layered Cs3Sb2I9: calculated and measured properties

### Band gap
| source | value | notes |
|---|---|---|
| DD-RSH-CAM with spin-orbit coupling, on the r2SCAN+rVV10 structure | 2.15 eV | calculated |
| r2SCAN+D3 | 1.58 eV | calculated |
| HLE17, on the r2SCAN+rVV10 structure | 1.79 eV | calculated |
| HSE06, on the r2SCAN+rVV10 structure | 1.83 eV | calculated |
| PBEsol-1/2, on the r2SCAN+rVV10 structure | 2.26 eV | calculated |
| mTASK, on the r2SCAN+rVV10 structure | 2.04 eV | calculated |
| r2SCAN+rVV10, corrected for spin-orbit coupling | 1.40 eV | calculated |
| PBE+D3(BJ) | 1.48 eV | calculated |
| PBE0 | 2.65 eV | calculated |
| HSE06 hybrid DFT | 1.84 eV | calculated |
| r2SCAN meta-GGA | 1.64 eV | calculated |
| DFT (PBEsol) | 1.24 eV | calculated |
| DFT-LDA | 1.13 eV | calculated |
| MS2 | 1.55 eV | calculated |
| measured | 2.05 eV | layered perovskite |

### Lattice constant c
| source | value | notes |
|---|---|---|
| r2SCAN+D4 | 10.44 Å | calculated |
| BEEF-vdW | 10.78 Å | calculated |
| DFT (PBEsol) | 10.3 Å | calculated |
| HSE06 hybrid DFT | 10.47 Å | calculated |
| DFT (PBE) | 10.64 Å | calculated |
| rev-vdW-DF2 | 10.38 Å | calculated |
| r2SCAN-L | 10.5 Å | calculated |
| rVV10 | 10.45 Å | calculated |
| RPBE | 11.22 Å | calculated |
| vdW-DF3-opt2 | 10.33 Å | calculated |
| AM05 | 10.53 Å | calculated |
| r2SCAN meta-GGA | 10.51 Å | calculated |
| PBE0 | 10.56 Å | calculated |
| DFT-LDA | 10.1 Å | calculated |
| measured | 10.399 Å | layered polymorph, 300 K, powder XRD |

### Volume
| source | value | notes |
|---|---|---|
| r2SCAN-L | 47.08 Å³/atom | calculated |
| revPBE | 56.26 Å³/atom | calculated |
| DFT (PBE) | 49.42 Å³/atom | calculated |
| HSE06 hybrid DFT | 48.22 Å³/atom | calculated |
| DFT (PBEsol) | 44.38 Å³/atom | calculated |
| optB88-vdW | 45.76 Å³/atom | calculated |
| AM05 | 47.94 Å³/atom | calculated |
| vdW-DF2 | 50.62 Å³/atom | calculated |
| PBE0 | 48.49 Å³/atom | calculated |
| LAK | 48.15 Å³/atom | calculated |
| r2SCANh | 47.34 Å³/atom | calculated |
| BEEF-vdW | 51.23 Å³/atom | calculated |
| DFT-LDA | 41.58 Å³/atom | calculated |
| r2SCAN meta-GGA | 47.45 Å³/atom | calculated |
| measured | 46.04 Å³/atom | diffraction |
| measured | 45.73 Å³/atom | diffraction |

### Highest zone-center phonon (calculated without LO-TO splitting)
| source | value | notes |
|---|---|---|
| DFT (PBE) | 157.7 cm⁻¹ | calculated |
| measured | 166.3 cm⁻¹ | layered polymorph, powder, 300 K, Raman spectroscopy |

### Lattice constant a
| source | value | notes |
|---|---|---|
| HSE06 hybrid DFT | 8.619 Å | calculated |
| BEEF-vdW | 8.765 Å | calculated |
| DFT-LDA | 8.159 Å | calculated |
| r2SCAN0 | 8.527 Å | calculated |
| RPBE | 9.06 Å | calculated |
| DFT (PBE) | 8.663 Å | calculated |
| vdW-DF-cx | 8.36 Å | calculated |
| revPBE+D3 | 8.435 Å | calculated |
| DFT (PBEsol) | 8.343 Å | calculated |
| r2SCANh | 8.538 Å | calculated |
| PBE0 | 8.617 Å | calculated |
| PBE+D3 | 8.397 Å | calculated |
| r2SCAN+rVV10 | 8.39 Å | calculated |
| AM05 | 8.578 Å | calculated |
| measured | 8.46 Å | X-ray diffraction |
| measured | 8.407 Å | layered polymorph, 300 K, powder XRD |